* GaBN$_{2}$ in P$\bar{6}$2m, No. 189: r²SCAN+rVV10 volume 11.2 Å³ per atom
* orthorhombic NbPO$_{5}$ in Pnma, No. 62: GGA-PBEsol lattice constant a 11.35 angstrom, lattice parameter b 5.378 angstrom, lattice constant c 6.732 angstrom, ρ$_{calc}$ 3.295 g/cc, average nearest-neighbour interatomic distance 1.637 angstrom, shortest interatomic distance involving Nb 1.894 angstrom; vs expt.: a = 11.304, b = 5.316, c = 6.64 Å (diffraction, on the paper's own axes)
* RuIrO$_{4}$ in P2$_{1}$/c, No. 14, -4.5% biaxial strain in the (001) plane: r²SCAN longest O bond length in the first coordination shell 1.996 angstrom, (001) out-of-plane strain 4.484 %
* Bi$_{2}$Sb$_{2}$SeTe$_{5}$, 2D form: GGA-PBEsol electron affinity χ 4.50 eV
* Sc$_{3}$In$_{2}$N$_{5}$ in R$\bar{3}$m, No. 166, +2.4% biaxial strain in the (0001) plane: GGA-PBE theoretical bandgap energy 1.26 eV
* ScTiN$_{2}$ in P3m1, No. 156: r²SCAN (remark: doubtful: it includes the strain energy of another functional's geometry) heat of formation -2.08 eV atom⁻¹
* SbB5N6 in P-6m2: GGA-PBE density of states within about 0.4 eV of the Fermi energy 0.146 states/eV per atom
* HfWZn$_{6}$ in P4/mmm, No. 123: PET-OMat-S (machine-learned potential) G$_{VRH}$ 63.41 GPa, Hill Young's modulus E$_{H}$ 163.8 GPa, single-crystal elastic constant C11 184.0 GPa, single-crystal elastic constant C12 106.8 GPa, single-crystal elastic constant C13 102.3 GPa, single-crystal elastic constant C33 188.1 GPa